First-principles data

hexagonal BaNiO3 [P6_3mc], uniaxial strain ∥ [11-20]: +3%, transverse dimensions constant / optB88-vdW (remark: doubtful) / E_strain: 6.152 meV/atom / stress along the uniaxial loading direction (positive for tension): 4.801 GPa
triclinic LiZnBO3 [P-1] / optPBE-vdW / conduction-band effective mass: 0.54 mₑ
orthorhombic SrCaBeP2 [Cmc2_1] / PET-MAD-S 1.6 (machine-learned potential) / bulk modulus K: 57 GPa
Ta2AlC MAX phase [P63/mmc], -1% biaxial strain in the (11-20) plane / DFT-r2SCAN / unit-cell edge length a: 3.057 Å / lattice parameter c: 13.79 Å / ρ_calc: 11.82 g/cc / mean NN distance: 2.328 Å / shortest C–neighbor distance in the first coordination shell: 2.164 Å / longest center-to-vertex distance in the C coordination polyhedron: 2.175 Å [experiment: unstrained Ta2AlC (P63/mmc): a = 3.075, c = 13.83 Å, density = 11.82 g/cm³ (theoretical density from lattice parameters)]
rhombohedral Cu3NbS3Se [R3m] / revPBE0 / calculated smallest direct gap: 3.766 eV
tetragonal NaInTe2 [P-4m2] / DFT-r2SCAN / volume per atom: 38.2 Å3/atom [experiment: NaInTe2 (I4/mcm): volume = 31.53 Å³/atom (diffraction)]
orthorhombic Hf3VC4 [Pmmm], in the Hf3TaC4 lattice / DFT (LDA) / electronic density of states near the Fermi level (within about 0.2 eV): 0.341 states/eV per atom
cubic BeTe [F-43m], (111) biaxial strain, ε = +1% / DFT-HSE06 / calculated smallest direct gap: 4.367 eV [experiment: unstrained BeTe (F-43m): smallest direct gap = 4.2 eV]
LaAg4Al2 [I4/mmm] / DFT-r2SCAN / room-temperature resistivity: 23.1 micro-ohm cm
cubic TiTaMnNi [F-43m], (001) biaxial strain, ε = +0.5% / PET-MAD-S 1.6 (machine-learned potential) / volume per atom: 13.7 Å3/atom
Ba2PbSnO6 [C2/m] / PET-MAD-S 1.6+D3(BJ) (machine-learned potential) / volume per atom: 14.9 Å3/atom
cubic Sr2TlTaO6 [Fm-3m] / r2SCAN+D3(BJ)-ATM / E_f: -2.64 eV atom⁻¹
monoclinic PbGe2Te3 [Cm], (001) biaxial strain, ε = -2% / DFT (LDA) / E_strain: 3.865 meV/atom / average of the two in-plane principal stresses (tension taken as positive): -1.171 GPa
hexagonal SrPt2Hg3 [P6/mmm], in the SrPt2Zn3 lattice / DFT-HSE06 / calculated band gap: 0.00 eV
Zr3Pt2 [P-3m1] / PET-MAD-S 1.6 (machine-learned potential) (remark: doubtful: it relaxed to a cell whose proportions differ from the given one's by over 8%) / E_f: -0.79 eV atom⁻¹
zinc-blende HgSe [F-43m], uniaxial [111] strain of -1% / PBEsol+D3(BJ) / calculated band gap: 0.00 eV [experiment: unstrained HgSe (F-43m): band gap = 0.0 eV (zero-gap material)]